Simulation summary

Crystal & Space group & System & expt. & Functional & Remark & Result \\
\hline
monoclinic CsTe$_4$ & P2$_1$/c, #14 & - & - & the study of doping limits (r2SCAN+rVV10, against HSE06's band edges) & - & n-type dopability limit below the conduction-band minimum (CBM) 0.277 eV; p-type doping limit above the VBM -0.59 eV \\
(001) orthorhombic lead(II) titanate surface & Pbam, #55 & against: GaAs & PbTiO3 (P4mm): ionisation energy = 6.9 eV (valence band maximum relative to vacuum) & DFT-r2SCAN & from the mean of two faces 1.1 eV apart; the crystal distorts in a learned potential & ionization potential (semilocal DFT) 5.25 eV; χ (semilocal DFT) 3.36 eV \\
leiteite zinc metaarsenite & - & germanium substitutional on arsenic & - & the study of a defect (r2SCAN+rVV10, against HSE06's band edges) & - & formation energy of the defect with the Fermi level at mid-gap, under growth conditions that favour it 1.64 eV \\
NaSbTe2 & R-3m & - & NaSbTe2 (alloy, Fm-3m): band gap = 0.47 eV & DFT-HSE06 & - & calculated smallest direct gap 1.47 eV; calculated electronic band gap E$_g$ with SOC included 0.96 eV \\
YZrRu2 & P4/mmm & dilute Sr solute & - & DFT-r2SCAN & - & solution energy of Sr 2.03 eV; dissolution energy of strontium at saturation 2.03 eV; Sr impurity relaxation volume Ω$_{rel}$ 4.1 Å³ \\
tetragonal CaAu$_2$O$_4$ & I4$_1$/a, #88 & - & - & DFT-HSE06 & - & net magnetic moment μ 0.0 Bohr magnetons per atom \\
monoclinic Cu$_3$O$_2$F$_2$ & P2$_1$/c, #14 & - & - & DFT-r2SCAN & - & shear modulus 34 GPa; modulus of elasticity in tension 90 GPa \\
orthopyroxene-type cobalt(II) metasilicate & - & - & - & DFT-HSE06 & - & net magnetic moment μ 0.0 Bohr magnetons per atom \\